LiTaO3 (space group No. 63)
functional: GGA-PBE
volume: 14.4 Å³ per atom
lab value: LiTaO3 (R3c): volume = 10.56 Å³/atom (diffraction)